DFT results

Calculations on MgBaCsF5 (P4/nmm, No. 129) with r²SCAN+rVV10 yield a ρ of 5.06 g cm⁻³, a formation energy ΔE_cp relative to the most competing phases of 3 meV per atom and a cohesive energy per atom of 4.96 eV atom⁻¹.
Calculations on Mo2Ti2GeC3 (P6_3/mmc, No. 194) with DFT (r2SCAN) yield an incompressibility of 244 GPa.
Calculations on AuMnS2 (P6_3/mmc, No. 194) with DFT (r2SCAN) yield a ΔE_f of -0.61 eV atom⁻¹.
Calculations on TaCuS3 (Pnma, No. 62) with DD-r²SCANH with spin-orbit coupling yield an E_g^dir − E_g (DD-r2SCANH) of 0.04 eV.
With r²SCAN+U, we obtain for AlMnK2O4 (I-4, No. 82) an incompressibility of 70 GPa.
With r²SCAN+rVV10, we obtain for CaSrTeSe (P4/nmm, No. 129) an incompressibility of 44 GPa.
With RPA on RPBE's orbitals, for r²SCAN's lowest face, we obtain for Re5W3Zr4 (R-3m, No. 166) a γ_RPA of 3.30 J m⁻².
With r²SCAN+rVV10, we obtain for PtBaRa (P3m1, No. 156) a net spin moment of 0.00 μ_B/atom.
With DFT (r2SCAN), we obtain for the (11-22) surface of Ni5ZnGe3 (P63/mcm) (no spin) an E_vac − E_F of 4.65 eV.
Calculations on CaAlBO4 (I-4) with hybrid DFT (HSE06) yield a calculated E_g of 6.96 eV.
With DFT (r2SCAN), we obtain for Ti3Sc2B2C4 (P6_3/mmc, No. 194) a ρ of 4.31 g cm⁻³, a formation energy ΔE_cp relative to the most competing phases of 117 meV per atom, a cohesive energy per atom of 6.68 eV atom⁻¹ and a N(E_F) of 0.30 per eV per atom.
With the study of doping limits (r²SCAN+rVV10, against HSE06's band edges), we obtain for PtSnSe (Pca21) a Fermi-level limit for hole doping, measured upward from the top of the valence band of -0.45 eV and an n-type Fermi-level limit below E_C of -0.97 eV.
Calculations on CrFeCa2O5 (Pmc2_1, No. 26) with r²SCAN+U yield an energy gain of the FM state over the most stable alternative spin configuration of -117 meV per magnetic atom.
With DFT (r2SCAN), we obtain for NiLu2Sb2 (R3m, No. 160) a ρ of 9.23 g cm⁻³, a formation energy ΔE_cp relative to the most competing phases of 31 meV per atom, a cohesive energy per atom of 4.71 eV atom⁻¹ and a N(E_F) of 0.14 per eV per atom.
Calculations on BaIr2Al2 (P4/nmm) with r²SCAN+rVV10 yield a ρ of 9.53 g cm⁻³, a formation energy ΔE_cp relative to the most competing phases of 84 meV per atom, a cohesive energy per atom of 5.71 eV atom⁻¹ and a N(E_F) of 0.37 per eV per atom.
With DFT (r2SCAN), we obtain for Cu2CoGe (Pmmn) a net spin moment of 0.00 μ_B/atom.
With PET-MAD, on structures that it relaxed and DFT didn't, we obtain for an Au3Cu4CaO12(110) slab (Im-3, No. 204) (remark: on the first side of (110), with the saddle 0.99 eV below the gas) a MLIP activation barrier E_a for H2O dissociation from the gas phase at MLIP-optimized geometries of 0.00 eV.
With r²SCAN+rVV10, we obtain for a Cd7WAs16(211) slab (I222, No. 23) a γ_surf of 0.59 J m⁻².
Calculations on scheelite-type potassium tetraoxorhenate(VII) with DFT (r2SCAN) yield an incompressibility of 25 GPa. In experiments on it, the bulk modulus is 18 GPa.
Calculations on hexagonal zinc monoselenide with r²SCAN+rVV10 yield a ΔE_f of -0.82 eV atom⁻¹. Measurements on ZnSe (zincblende, F-43m) find a formation enthalpy of -163.2 kJ/mol, or -0.8457 eV/atom (300 K).
Calculations on barium indium oxide (I4_122, No. 98) with DFT (r2SCAN) yield a ρ of 6.46 g cm⁻³, a formation energy ΔE_cp relative to the most competing phases of 55 meV per atom and a cohesive energy per atom of 4.83 eV atom⁻¹.
With r²SCAN+rVV10, we obtain for Cu9Mg4Cd2Sb3O18 (C2/m) a ρ of 5.73 g cm⁻³, a formation energy ΔE_cp relative to the most competing phases of 33 meV per atom and a cohesive energy per atom of 4.47 eV atom⁻¹.
With r²SCAN+rVV10, we obtain for β-selenious anhydride a ρ of 4.41 g cm⁻³, a formation energy ΔE_cp relative to the most competing phases of -194 meV per atom and a cohesive energy per atom of 3.55 eV atom⁻¹. Measurements on SeO2 (downeyite, P42/mbc) find a density of 4.161 g/cm³ (X-ray).
Calculations on Mo2K3O8 (C2/c, No. 15) with r²SCAN+U (remark: the magnetic order is undecided) yield a net spin moment of 0.08 μ_B/atom.
With DFT (r2SCAN), we obtain for Hf24PbSi7O64 (P1, No. 1) a ΔE_f of -3.52 eV atom⁻¹.
With DFT (r2SCAN), we obtain for In2Pb2SrO8 (P2_1/m, No. 11) a shear modulus of 47 GPa and a Young's modulus E of 123 GPa.
With DFT (r2SCAN), we obtain for CsSm2AgSe4 (Cmcm) (remark: 4f moments left out) a net spin moment of 0.00 μ_B/atom.
Calculations on NbPo2 (C2/m, No. 12) with r²SCAN+rVV10 yield a ΔE_f of -0.25 eV atom⁻¹.
Calculations on rutile-type ZrO2 (P42/mnm) with r²SCAN+rVV10 yield a ρ of 5.33 g cm⁻³, a formation energy ΔE_cp relative to the most competing phases of 74 meV per atom and a cohesive energy per atom of 7.62 eV atom⁻¹. Experiment gives ZrO2 (monoclinic, P21/c) a density of 5.7 g/cm³ and a cohesive energy of 7.63 eV per atom (atomization enthalpy at 298 K, thermochemical cycle).
With DFT (r2SCAN), we obtain for Nb2CaO4 (Cmm2, No. 35) a mean atomic volume of 12.6 Å³ per atom. In experiments on Nb2CaO4 (Pbcm), the volume is 12.55 Å³/atom (diffraction).
With DFT (r2SCAN), we obtain for Ni3Sn-type LaAl3 (P63/mmc) an incompressibility of 65 GPa. Experimentally, it has a bulk modulus of 63 GPa (high-pressure equation of state).
With DFT (r2SCAN), we obtain for titanium trialuminide (R-3m, No. 166) a net spin moment of 0.00 μ_B/atom.